Calculated properties

r2SCAN+U predicts that layered CoLiO₂ has a shear modulus of 105 GPa and an elastic modulus (E) of 260 GPa. Measurements on it find a shear modulus of 80 GPa (pulse-echo ultrasound) and a Young's modulus of 191 GPa (nanoindentation).